Benchmark for Ba3MgNb2O9 (P-3m1)

Density: calculated: r2SCANh 6.22 g/cm³; r²SCAN 6.18 g/cm³; GGA-PBE 6.06 g/cm³; r2SCAN+rVV10 6.25 g/cm³ | expt.: 6.236 g/cm³ (1:2 ordered hexagonal perovskite, theoretical density from lattice parameters); 6.211 g/cm³ (hexagonal perovskite, ceramic, X-ray density)
Highest zone-center phonon (calculated without LO-TO splitting): calculated: BLYP 736.6 cm⁻¹; r²SCAN 786 cm⁻¹; r2SCANh 802 cm⁻¹; GGA-PBE 754.4 cm⁻¹; SevenNet-l3i5 (machine-learned potential) 749.5 cm⁻¹ | expt.: 789 cm⁻¹ (Raman spectroscopy)
Lattice constant a: calculated: GGA-PBE 5.824 Å; revPBE 5.867 Å; DFT-LDA 5.696 Å; r2SCANh 5.772 Å; HSEsol 5.721 Å; PBE0 5.769 Å; PBE+D3 5.781 Å; r²SCAN 5.782 Å; HSE 5.77 Å; r2SCAN+rVV10 5.765 Å; BLYP 5.889 Å; revPBE+D3 5.785 Å; GGA-PBEsol 5.751 Å; r2SCAN+D3 5.765 Å | expt.: 5.775 Å (1:2 ordered hexagonal perovskite)